According to r2SCAN, trigonal Mg3Au2Hg2Sb4 in P-3m1 has a computed electronic band gap of 0.00 eV.
According to vdW-DF2, tetragonal B5N4P in I-4m2 has a volume of 7.2 A^3/atom.
At the MS0 level, rhombohedral Lu2C in R-3m shows a volume of 20.4 A^3/atom.
At the PET-OMat-S (machine-learned potential) level, tetragonal Ta4Cr3 in I4/mmm shows a volume of 15.3 A^3/atom.
According to HSE12, Ta8Si in I4/mmm has a computed electronic band gap of 0.00 eV.
According to PBEsol, monoclinic Ge4SiC5 in Cm (uniaxial [010] strain of +0.5%) (remark: doubtful) has a mean density of states in a window of roughly ±0.2 eV centred on E_F of 0.123 states/eV per atom.
At the HSE06 level, rhombohedral SrB2MnO6 in R-3 (up-up-down spin configuration) shows a largest atomic spin magnetic moment of 2.953 μB and a ΔE vs. the calculation with initially parallel spins of 4.438 meV per Mn atom.
At the r2SCAN level, orthorhombic Pt2Al in Pmma (biaxially strained by +1.5% in the (001) plane) shows a volume of 14.9 A^3/atom.
According to PBEsol, monoclinic RhFeP2 in P2_1/m has an average distance from the Rh site to its 12 nearest neighbors of 2.677 Å.
At the HSE12s level, MgAg2TiSe4 in I-4 shows a computed direct gap E_g,dir of 2.568 eV, a hole effective mass m_h* harmonically averaged over directions of 1.001 m_e, an arithmetic mean of the Voigt and Reuss shear moduli of 12.05 GPa, a Hill Young's modulus E_H of 33.37 GPa, an elastic tensor component C11 of 61.06 GPa and an elastic tensor component C12 of 41.97 GPa.
According to r2SCAN, C54 TiGe2 in Fddd (+3% uniaxial strain along [100]) has a mean density of states in a window of roughly ±0.2 eV centred on E_F of 0.333 states/eV per atom, an E_strained − E_unstrained of 8.923 meV/atom and a uniaxial normal stress (compression negative) of 5.929 GPa.
According to r2SCAN, Ga4AlBP6 in P3m1 has a hole effective mass m_h* harmonically averaged over directions of 0.257 m_e, an arithmetic mean of the Voigt and Reuss shear moduli of 60.15 GPa, a Hill Young's modulus E_H of 148.8 GPa, an elastic tensor component C11 of 175.2 GPa and an elastic tensor component C12 of 55.17 GPa.
At the PBEsol level, tetragonal CeCu2Si2 in I4/mmm shows a volume of 15.8 A^3/atom. Experimentally, it has a volume of 16.59 Å³/atom (198 K, diffraction).
At the HSE06 level, orthorhombic gallia (Ga2O3) in Pbca shows a computed direct gap E_g,dir of 4.500 eV. As measured, Ga2O3 (β, monoclinic, C2/m) has a smallest direct gap of 4.76 eV.
According to r2SCAN, monoclinic Cr2TaHfC4 in P2/m (remark: not the ground state) has an average distance from the Hf site to its 6 nearest neighbors of 2.248 Å.
According to r2SCAN, cubic MgSn in Pm-3m has a computed electronic band gap of 0.00 eV.
At the PET-OMat-S (machine-learned potential) level, rhombohedral K4CdAsP in R3m (remark: without LO-TO splitting) shows a highest phonon wavenumber at q = 0 (without LO–TO splitting) of 315 cm^-1.
According to PBEsol, monoclinic Mg2ZnHgSSe3 in Pm (under 4 GPa pressure) has a hole effective mass m_h* harmonically averaged over directions of 0.274 m_e.
At the PET-MAD-S 1.6 (machine-learned potential) level, rhombohedral La3Au3Bi2AsH3 in R3 shows an elastic tensor component C44 of 31.86 GPa, a Poisson's ratio ν_H in the Hill approximation of 0.292, a v_L (polycrystal) of 3.146 km/s, a transverse wave speed c_T in a polycrystalline solid of 1.706 km/s and a θ_D^el of 204.8 K.
According to RPA@PBEsol, hexagonal Fe6InGaB in P-6 (nonmagnetic calculation) (remark: doubtful: it includes the strain energy of another functional's geometry) has a total energy with respect to the ferromagnetically initialised solution of 472.4 meV per Fe atom.
At the HSE06 level, rhombohedral Ti3Nb3Au2 in R32 (remark: doubtful: it includes the strain energy of another functional's geometry) shows an E_f of -0.28 eV/atom.
According to HSE06, trigonal Hf2O in P-3m1 has a volume of 15.1 A^3/atom.
According to PBEsol, orthorhombic Ca2AuZn2 in Immm has a mean density of states in a window of roughly ±0.2 eV centred on E_F of 0.601 states/eV per atom.
At the HSE12s+SOC level, tetragonal Ti3Pd5 in P4/mmm (under 5 GPa pressure) shows a computed electronic band gap of 0.00 eV.